Calculated properties

With PBE+D3(BJ), we obtain for In8S3Se3Te2 (P3m1) (-0.8% uniaxial strain parallel to [1-100]) an average volume per atom of 29.6 Å^3/atom.
With LDA, we obtain for Ag4Na4SSe2Te (I4mm) (+1.6% uniaxial strain parallel to [100]) (remark: doubtful: the gap is so narrow that the bands may be crossed or inverted) a computed electronic band gap of 0.06 eV.
With vdW-DF-cx, we obtain for N2TaW (Amm2) (fixed TaNbN2 cell) a computed electronic band gap of 0.00 eV.
Calculations on Al3Co (P4/mmm) (+1.2% uniaxial strain parallel to [100]) with PBE yield a density of states within about 0.2 eV of the Fermi energy of 0.472 states/eV per atom, an average electron speed at the Fermi level of 5.621 10⁵ m/s, a strain energy per atom of 1.214 meV atom⁻¹ and a uniaxial stress (+ tensile, − compressive) of 2.023 GPa.
With PBE, we obtain for HgPbSe3Sr (P-6) a hole effective mass (harmonic mean over directions) of 0.670 m_0.
With PET-MAD-S 1.6 (machine-learned potential), we obtain for Ga3PSb2 (I-4m2) an average volume per atom of 25.8 Å^3/atom.
With PET-OMat-S (machine-learned potential), we obtain for LiMgSb (P4/nmm) (remark: without LO-TO splitting) a highest Γ-point phonon frequency of 350 cm⁻¹.
With PBE, we obtain for Co4Ni2Rh (R3m) (ε_biax = +1.5% in the (0001) plane) a cell length a of 2.586 Å, a lattice parameter c of 42.76 Å, a theoretical density of 9.170 g/cm³, an average nearest-neighbor distance ⟨dNN⟩ of 2.494 Å, a minimum distance from Rh to its nearest neighbors of 2.586 Å and a longest center-to-vertex distance in the Rh coordination polyhedron of 2.631 Å.
Calculations on HgK2Se4Si (I-4) with PBE yield a formation enthalpy of -0.77 eV/atom.
With PBE+U, we obtain for Ag4FeO3 (Cc) an average volume per atom of 15.2 Å^3/atom.
Calculations on Sn3Ge3N8 (R3) (-1.6% biaxial strain in the (0001) plane) with GLLB-SC yield a computed smallest direct gap of 2.024 eV.
Calculations on cubic BH4K (F-43m) (-1% uniaxial strain parallel to [110]) with PBE yield a computed electronic band gap of 6.16 eV.
Calculations on ScIn3O6 (R3) with SevenNet-l3i5 (machine-learned potential) (remark: without LO-TO splitting) yield a highest Γ-point phonon frequency of 583 cm⁻¹.
With PBE, we obtain for Al4Cu3Ti7 (P4mm) (ε_biax = -2% in the (001) plane) a strain along the (001) plane normal of 2.255 %.
Calculations on Au2GaAlS4 (I-4) with PBE yield a formation enthalpy of -0.47 eV/atom.
With r2SCAN, we obtain for Co2Fe5Ni3 (P4/mmm) (remark: doubtful: it includes the strain energy of another functional's geometry) a formation enthalpy of -0.05 eV/atom.
With PBEsol, we obtain for FeMnPd5Pt (Pmmm) (fixed MnFePtNi5 cell) a density of states within about 0.2 eV of the Fermi energy of 0.711 states/eV per atom, a spin polarization ratio near the Fermi energy of -2.97 % and a maximum site-projected spin moment of 3.396 μB.
With LDA, we obtain for La2MgO4 (I4/mmm) ([110]–[001] shear strain: +1.5%) (remark: doubtful) a hole effective mass (harmonic mean over directions) of 1.767 m_0.
Calculations on C54 Ge2Ti (Fddd) with PBEsol yield a longest center-to-vertex distance in the Ti coordination polyhedron of 2.880 Å.
With WC, we obtain for MnO4W (Cmmm) (NSP calculation) (remark: doubtful: it includes the strain energy of another functional's geometry) a total energy relative to the ferromagnetically initialized calculation of 564.9 meV per Mn atom.
Calculations on Cd2PbS3 (P1) with PBEsol (remark: doubtful: the cells may differ in a second way, such as a distortion that only some of them made, so their differences needn't come from the stated change) yield a computed electronic band gap of 1.72 eV.
With PBE, we obtain for CuSnTi (P6_3mc) a formation enthalpy of -0.23 eV/atom.
With PBEsol, we obtain for CdCl8Na6 (Fm-3m) (remark: doubtful: it includes the strain energy of another functional's geometry) a formation enthalpy of -1.70 eV/atom.
With MACE-MPA-0 (machine-learned potential), we obtain for CGeHfW (R3m) a C44 of 45.81 GPa, a Poisson's ratio (Voigt–Reuss–Hill average) of 0.329, a vL (polycrystal) of 4.393 km s⁻¹, a polycrystalline transverse sound velocity of 2.218 km s⁻¹ and a Debye temperature derived from elastic moduli of 303.2 K.
With r2SCAN, we obtain for GaO3Y (R-3) (R-3 atomic arrangement with 71% mixed pairs) a total energy minus that of the R32 configuration in which 71% of pairs are unlike of -52.17 meV atom⁻¹.
Calculations on Cl6CuRb2Y (Fm-3m) with HSE06 yield a computed electronic band gap of 4.39 eV.
With HSE06@PBE, we obtain for GeN4Si2 (Pm) (ε_biax = +2% in the (001) plane) a computed electronic band gap of 4.62 eV.
Calculations on MgO3Ti (C2/m) (ε_biax = +3% in the (001) plane) with MACE-MPA-0+D3(BJ) (machine-learned potential) (remark: without LO-TO splitting) yield a highest Γ-point phonon frequency of 810 cm⁻¹. When unstrained MgO3Ti (R-3) is measured, the highest zone-centre phonon is 714 cm⁻¹ (powder, 293 K, Raman spectroscopy).
With BLYP, we obtain for Cu2InGaO4 (Pnnm) (-1% biaxial strain in the (100) plane) an electron effective mass of 0.42 m_0.
Calculations on InAlSb2 (P-4m2) with RPBE+D3 yield a lowest optical-branch frequency at the BZ center (negative for an imaginary mode) of 48.57 cm⁻¹.
Calculations on MnO3Ti (Imma) with LDA (remark: not the ground state) yield a formation enthalpy of -2.65 eV/atom. As measured, MnO3Ti (pyrophanite, R-3) has a formation enthalpy of -1358.6 kJ/mol, or -2.8162 eV/atom (298.15 K).
Calculations on Pt3Si2Zn3 (Pmmm) (external pressure of 8 GPa) with PBEsol (remark: doubtful: the k-mesh, or the interpolation on it, may be too coarse) yield a density of states within about 0.2 eV of the Fermi energy of 0.276 states/eV per atom.